formula & symmetry & case & experimental value & functional & remark & result \\
\hline
Fe$_2$Pt$_2$Al & C2/m & - & - & EAM (force field) & - & lowest optical phonon at the zone centre (negative if imaginary) 93.12 cm⁻¹ \\
Cu$_2$TiCl$_6$ & R3 & - & - & HSE06+D3(BJ) & - & lowest optical phonon at the zone centre (negative if imaginary) 54.94 cm⁻¹ \\
B$_3$N$_2$As & P3m1 & same cell size and shape as B$_3$N$_2$P & - & r²SCAN & - & lowest optical phonon at the zone centre (negative if imaginary) 193.2 cm⁻¹ \\
InTi$_2$Mo & P4/mmm & - & - & PET-OMat-S (machine-learned potential) & - & lowest optical phonon at the zone centre (negative if imaginary) 125.0 cm⁻¹ \\
CuHg$_2$GaSe$_4$ & I$\bar{4}$2m & - & - & GGA-PBEsol & - & lowest optical phonon at the zone centre (negative if imaginary) 34.17 cm⁻¹; mean lattice thermal conductivity at 300 K 1.631 W/(m K); lattice thermal conductivity across the c axis at 300 K 1.874 W/(m K); mean lattice thermal conductivity at 300 K with a single isotope of each element 1.640 W/(m K) \\
Sc$_4$Zn$_3$AgSn$_4$ & Imm2 & - & - & PET-OMAD-S (machine-learned potential) & - & lowest optical phonon at the zone centre (negative if imaginary) -65.57 cm⁻¹ \\
TaNiSi & F-43m & +2% biaxial strain in the (001) plane & - & r²SCAN & - & lowest optical phonon at the zone centre (negative if imaginary) 222.0 cm⁻¹; resistivity from phonons at 300 K (in the basal plane) 72.23 μΩ cm; resistivity from phonons at 300 K (along c) 65.59 μΩ cm; electron-phonon coupling constant λ 1.134; electrons' mean free path at 300 K 1.540 nm \\
wulfenite (PbMoO$_4$) & - & at a pressure of 3 GPa & PbMoO4 (I41/a) at ambient pressure: thermal conductivity = 1.5 W/(m K) (295 K, quoted from Pinnow et al.), thermal conductivity = 1.5 W/(m K) (same along a and c), thermal conductivity = 1.5 W/(m K) (along c) & r²SCAN & - & lowest optical phonon at the zone centre (negative if imaginary) 70.79 cm⁻¹; mean lattice thermal conductivity at 300 K 2.148 W/(m K); lattice thermal conductivity across the c axis at 300 K 2.257 W/(m K); lattice thermal conductivity along the c axis at 300 K 1.929 W/(m K); mean lattice thermal conductivity at 300 K with a single isotope of each element 2.154 W/(m K) \\
ordered Ba$_{0.25}$Ca$_{0.75}$Se & Cmmm & same cell size and shape as BaCa$_3$S$_4$ & - & GGA-PBEsol & - & lowest optical phonon at the zone centre (negative if imaginary) 66.13 cm⁻¹; mean electronic relative permittivity 6.288; long-wavelength refractive index (mean over directions) 2.508 \\
LaYAg$_2$ & Amm2 & - & - & SevenNet-0 (machine-learned potential) & - & lowest optical phonon at the zone centre (negative if imaginary) 49.91 cm⁻¹ \\
MgZn2Se3 & Pmn21 & - & MgZn2Se3 (alloy, P63mc): thermal conductivity = 2.287 W/(m K) (295 K, photopyroelectric calorimetry) & r²SCAN & - & lowest optical phonon at the zone centre (negative if imaginary) 44.05 cm⁻¹; mean lattice thermal conductivity at 300 K 12.09 W/(m K); mean lattice thermal conductivity at 300 K with a single isotope of each element 12.69 W/(m K) \\
Ga$_3$AlBP$_5$ & R3m & -2.25% axial strain along [11$\bar{2}$0] at fixed cross-section & - & PET-MAD-S 1.6+D3(BJ) (machine-learned potential) & - & lowest optical phonon at the zone centre (negative if imaginary) 64.58 cm⁻¹ \\
Ba$_2$LiAuAs$_2$ & P$\bar{6}$m2 & +2% (10$\bar{1}$0) biaxial strain, out-of-plane dimension fixed & - & GGA-PBEsol & - & lowest optical phonon at the zone centre (negative if imaginary) 59.51 cm⁻¹ \\
InGa$_3$AsBi$_3$ & R3m & - & - & r²SCAN & - & lowest optical phonon at the zone centre (negative if imaginary) 23.78 cm⁻¹ \\
RaTiO$_3$ & Pm$\bar{3}$m & same cell size and shape as RaHfO$_3$ & - & r²SCAN & - & lowest optical phonon at the zone centre (negative if imaginary) -429.3 cm⁻¹; mean electronic relative permittivity 6.502; long-wavelength refractive index (mean over directions) 2.550; birefringence (extraordinary less ordinary index) 0.000 \\
ScGaF$_6$ & R$\bar{3}$ & - & - & r²SCAN & - & lowest optical phonon at the zone centre (negative if imaginary) 102.6 cm⁻¹; mean electronic relative permittivity 2.201; long-wavelength refractive index (mean over directions) 1.484; birefringence (extraordinary less ordinary index) 0.009 \\
SrIrCuZn & R3m & - & - & r²SCAN & - & lowest optical phonon at the zone centre (negative if imaginary) 62.59 cm⁻¹ \\
TaMo6 & R-3m & - & - & GGA-PBEsol & - & lowest optical phonon at the zone centre (negative if imaginary) 156.5 cm⁻¹ \\
delta-AuSn & - & under uniaxial strain of +1% in the [11$\bar{2}$0] direction & - & SOGGA & doubtful: the k-mesh, or the interpolation on it, may be too coarse & lowest optical phonon at the zone centre (negative if imaginary) 55.70 cm⁻¹ \\
NiGe$_2$ & Fm$\bar{3}$m & - & - & GGA-PBEsol & - & lowest optical phonon at the zone centre (negative if imaginary) 182.7 cm⁻¹; electron-phonon coupling constant λ 0.388; electrons' mean free path at 300 K 9.530 nm \\
RbCuSe & P$\bar{6}$m2 & - & - & SevenNet-l3i5 (machine-learned potential) & - & lowest optical phonon at the zone centre (negative if imaginary) 65.06 cm⁻¹ \\
paramontroseite VO$_2$ & - & (010) biaxial strain, ε = +2.4% & - & r²SCAN & - & lowest optical phonon at the zone centre (negative if imaginary) 58.30 cm⁻¹ \\
YMoGe & P4/nmm & - & - & PET-OMat-S (machine-learned potential) & - & lowest optical phonon at the zone centre (negative if imaginary) 88.90 cm⁻¹ \\
PbMnF$_6$ & R$\bar{3}$m & - & - & PET-OMat-S (machine-learned potential) & - & lowest optical phonon at the zone centre (negative if imaginary) -36.39 cm⁻¹ \\